Computed values

DFT-PBEsol run on cadmium zinc oxide CdZn₃O₄ (P3m1, #156), neutral O vacancy defect (site 2 of 4), 32-atom simulation cell finished: theoretical widest band gap in the vicinity of the Fermi level = 0.222 eV, theoretical highest occupied to lowest unoccupied eigenvalue gap = 0.222 eV [experiment: CdZn3O4 (alloy, P63mc): band gap = 2.46 eV (film, near-band-edge luminescence)]